{"compound": "MgZn2Se3", "space_group": "Cmc21", "system": "on the lattice of MgZn2S3", "method": "r²SCAN", "remark": "without LO-TO splitting", "maximum zone-center phonon frequency (no LO-TO splitting) [1/cm]": 361}
{"compound": "wurtzite gallium mononitride", "space_group": "P63mc", "system": "-2.4% uniaxial strain along [1-100]", "method": "r²SCAN", "remark": "without LO-TO splitting", "maximum zone-center phonon frequency (no LO-TO splitting) [1/cm]": 701, "measured": "unstrained GaN (P63mc): highest zone-centre phonon = 692 cm⁻¹ (300 K, inelastic x-ray scattering)"}
{"compound": "orthorhombic YScGe2", "space_group": "Amm2", "method": "GGA-PBEsol", "remark": "without LO-TO splitting", "maximum zone-center phonon frequency (no LO-TO splitting) [1/cm]": 235}
{"compound": "triclinic C6H4ClNO2", "space_group": "P1", "system": "at 2 GPa", "method": "r2SCAN+D3(BJ)", "remark": "without LO-TO splitting", "maximum zone-center phonon frequency (no LO-TO splitting) [1/cm]": 3236}
{"compound": "rhombohedral GaSnO2", "space_group": "R-3m", "method": "GGA-PBEsol", "remark": "without LO-TO splitting", "maximum zone-center phonon frequency (no LO-TO splitting) [1/cm]": 588}
{"compound": "dehydroxylated pyrophyllite (Al2Si4O11)", "method": "SevenNet-0+D3(BJ) (machine-learned potential)", "remark": "without LO-TO splitting", "maximum zone-center phonon frequency (no LO-TO splitting) [1/cm]": 1095}
{"compound": "SrHgSn", "space_group": "P63mc", "system": "+1% uniaxial strain along [0001]", "method": "GGA-PBEsol", "remark": "without LO-TO splitting", "maximum zone-center phonon frequency (no LO-TO splitting) [1/cm]": 137}
{"compound": "tetragonal AgGaTe2 (silver gallium ditelluride)", "space_group": "I-42d", "system": "-2.25% uniaxial strain along [110]", "method": "MACE-MPA-0 (machine-learned potential)", "remark": "without LO-TO splitting", "maximum zone-center phonon frequency (no LO-TO splitting) [1/cm]": 185}
{"compound": "monoclinic HgGe2ZnTe4", "space_group": "C2/m", "method": "PET-OMat-S (machine-learned potential)", "remark": "without LO-TO splitting", "maximum zone-center phonon frequency (no LO-TO splitting) [1/cm]": 153}
{"compound": "tetragonal MgRh2NiC", "space_group": "P4/mmm", "system": "-2.4% biaxial strain in the (110) plane", "method": "HISS", "remark": "without LO-TO splitting", "maximum zone-center phonon frequency (no LO-TO splitting) [1/cm]": 580}
{"compound": "Cd2Zn3S3Se2", "space_group": "R3m", "method": "GGA-PBEsol", "remark": "without LO-TO splitting", "maximum zone-center phonon frequency (no LO-TO splitting) [1/cm]": 331}
{"compound": "cubic C (carbon)", "space_group": "Fd-3m", "system": "-2.4% biaxial strain in the (110) plane", "method": "r²SCAN", "remark": "without LO-TO splitting", "maximum zone-center phonon frequency (no LO-TO splitting) [1/cm]": 1415, "measured": "unstrained C (diamond, Fd-3m): highest zone-centre phonon = 1332 cm⁻¹ (single crystal, T2g, Raman)"}
{"compound": "MgY2In", "space_group": "Fm-3m", "method": "r²SCAN", "remark": "without LO-TO splitting", "maximum zone-center phonon frequency (no LO-TO splitting) [1/cm]": 224}
{"compound": "orthorhombic VRu", "space_group": "Cmmm", "method": "HISS", "remark": "without LO-TO splitting", "maximum zone-center phonon frequency (no LO-TO splitting) [1/cm]": 291}
{"compound": "tetragonal Mg2AgGaTe4", "space_group": "I-42m", "method": "PET-OMAD-S (machine-learned potential)", "remark": "without LO-TO splitting", "maximum zone-center phonon frequency (no LO-TO splitting) [1/cm]": 257}
{"compound": "cubic NiAlGe", "space_group": "F-43m", "system": "at 12 GPa", "method": "HSE", "remark": "without LO-TO splitting", "maximum zone-center phonon frequency (no LO-TO splitting) [1/cm]": 334}
{"compound": "rhombohedral SrCu", "space_group": "R-3m", "method": "HSE", "remark": "without LO-TO splitting", "maximum zone-center phonon frequency (no LO-TO splitting) [1/cm]": 161}
{"compound": "rhombohedral CdAsSe3", "space_group": "R-3", "method": "r2SCAN+D3(BJ)", "remark": "without LO-TO splitting", "maximum zone-center phonon frequency (no LO-TO splitting) [1/cm]": 299}
{"compound": "Ca2HfOS3", "space_group": "Immm", "method": "AM05", "remark": "without LO-TO splitting", "maximum zone-center phonon frequency (no LO-TO splitting) [1/cm]": 539}
{"compound": "Ge3O4", "space_group": "Pbam", "method": "GGA-PBEsol", "remark": "without LO-TO splitting", "maximum zone-center phonon frequency (no LO-TO splitting) [1/cm]": 667}
{"compound": "tetragonal SrCa3S4", "space_group": "P4/mmm", "system": "-0.75% uniaxial strain along [110]", "method": "r²SCAN", "remark": "without LO-TO splitting", "maximum zone-center phonon frequency (no LO-TO splitting) [1/cm]": 290}
{"compound": "triclinic CuV2O6 (copper(II) metavanadate)", "space_group": "P-1", "system": "-1% uniaxial strain along [001]", "method": "GGA-PBEsol", "remark": "without LO-TO splitting", "maximum zone-center phonon frequency (no LO-TO splitting) [1/cm]": 941}
{"compound": "CsCuC2", "space_group": "P4/mmm", "method": "r²SCAN", "remark": "without LO-TO splitting", "maximum zone-center phonon frequency (no LO-TO splitting) [1/cm]": 1986, "measured": "CsCuC2 (P42/mmc): highest zone-centre phonon = 1945 cm⁻¹ (powder, Raman)"}
{"compound": "monoclinic SnPbGe3Si3", "space_group": "Pm", "system": "-0.8% biaxial strain in the (001) plane", "method": "SevenNet-0 (machine-learned potential)", "remark": "without LO-TO splitting", "maximum zone-center phonon frequency (no LO-TO splitting) [1/cm]": 341}
{"compound": "Pt3S", "space_group": "Cmcm", "method": "GGA-PBEsol", "remark": "without LO-TO splitting", "maximum zone-center phonon frequency (no LO-TO splitting) [1/cm]": 384}
{"compound": "orthorhombic TaPd2", "space_group": "Immm", "system": "+3.6% biaxial strain in the (001) plane", "method": "r²SCAN", "remark": "without LO-TO splitting", "maximum zone-center phonon frequency (no LO-TO splitting) [1/cm]": 206}
{"compound": "tetragonal NaAgMgSiTe4", "space_group": "I-4", "method": "GGA-PBEsol", "remark": "without LO-TO splitting", "maximum zone-center phonon frequency (no LO-TO splitting) [1/cm]": 349}
{"compound": "tetragonal SrCaLa4In2N2", "space_group": "I4/mmm", "method": "GGA-PBEsol", "remark": "without LO-TO splitting", "maximum zone-center phonon frequency (no LO-TO splitting) [1/cm]": 362}
{"compound": "Sc2GeSi2", "space_group": "P4/mbm", "method": "MACE-MPA-0 (machine-learned potential)", "remark": "without LO-TO splitting", "maximum zone-center phonon frequency (no LO-TO splitting) [1/cm]": 404}
{"compound": "tetragonal HfZrV2Ge2", "space_group": "I4mm", "method": "HSE", "remark": "without LO-TO splitting", "maximum zone-center phonon frequency (no LO-TO splitting) [1/cm]": 297}
{"compound": "orthorhombic In2BAs2Sb", "space_group": "Imm2", "method": "PET-OMat-S+D3(BJ) (machine-learned potential)", "remark": "without LO-TO splitting", "maximum zone-center phonon frequency (no LO-TO splitting) [1/cm]": 585}
{"compound": "orthorhombic K2TlCl3", "space_group": "Immm", "method": "HSE", "remark": "without LO-TO splitting", "maximum zone-center phonon frequency (no LO-TO splitting) [1/cm]": 134}